First-principles data

Within DFT-r2SCAN, ordered Cs0.5Rb0.5KAuSb in #6 is found to have a shortest center-to-vertex distance in the Au coordination polyhedron of 2.658 Å and a maximum distance from Au to its first-shell neighbors of 2.659 Å.
Within DFT-r2SCAN, BeCd2O3 in #44 is found to have a wavenumber of the lowest-lying optical phonon at the Brillouin zone centre (negative if imaginary) of 66.32 cm-1.
F5S2Si in #12 was studied in r2SCAN+D3(BJ), where its mean interatomic distance between sulfur and its 4 nearest neighbouring atoms equals 2.415 Å.
MoNi2 in Fd-3m was studied in HSEsol (remark: doubtful: a missing or small moment may come from starting with too little spin, or none), where its K0 equals 288 GPa.
rhombohedral barium titanate (+1.5% [11-20] uniaxial strain, lateral dimensions fixed) was studied in DFT-PBEsol, where its elastic strain energy equals 2.025 meV/atom and its uniaxial stress (+ tensile, − compressive) equals 3.743 GPa.
Within r2SCANh+SOC, cubic CdO2 in Pa-3 (-3.6% biaxial strain in the (110) plane, other dimensions held) is found to have a theoretical minimum direct band gap of 3.128 eV, an elastic strain energy of 31.68 meV/atom and an avg. in-plane stress (+ = tension) of -12.31 GPa.
Within HISS, AlC2Hf in #123 (uniaxially strained by +2.4% along [001]) is found to have a theoretical band gap Eg of 0.00 eV.
chalcopyrite NaPN2 in I-42d was studied in HSE06@PBE, where its theoretical band gap Eg equals 6.15 eV.
Within DFT-r2SCAN, stannite Cu2HgSe4Sn (applied [001]–[110] shear of +1.5%) (remark: without LO-TO splitting) is found to have a top zone-centre optical mode of 229 cm-1.
Ni8W in #139 was studied in DFT (LDA), where its formation energy equals -0.10 eV atom⁻¹.
Within DFT-PBEsol, F6SrZn2 in #12 ((001) plane strained biaxially by -2.4%) is found to have an elastic strain energy of 4.851 meV/atom and an avg. in-plane stress (+ = tension) of -2.248 GPa.
ordered Mg0.4Cd0.2Zn0.4O in #166 (uniaxially strained by +0.75% along [1-100]) was studied in DFT-HSE06, where its theoretical band gap Eg equals 3.14 eV.
Within DFT-HSE06, InSb2O4Br in P4/mmm is found to have a threshold energy for strong absorption (10 per micrometer) of 3.750 eV, an optical reflectivity at a wavelength of 589 nm of 17.07 %, a n at 589 nm of 2.408, an extinction coefficient at 589 nm of 0.000, a n at 193 nm of 2.936 and an extinction coefficient at 193 nm of 2.000.
BaBrKSe in #123 was studied in DFT-HSE06, where its theoretical minimum direct band gap equals 3.249 eV.
As measured, VB2 (P6/mmm) has a formation enthalpy of -203.7 kJ/mol (298 K, phase equilibria). Within DFT (LDA), VB2 (vanadium diboride) in #166 (remark: doubtful: it includes the strain energy of another functional's geometry) is found to have a formation energy of -0.67 eV atom⁻¹.
LiZnPO4 (lithium zinc phosphate) in #82 (+1% [100] uniaxial strain, lateral dimensions fixed) was studied in DFT-r2SCAN (remark: without LO-TO splitting), where its top zone-centre optical mode equals 1023 cm-1.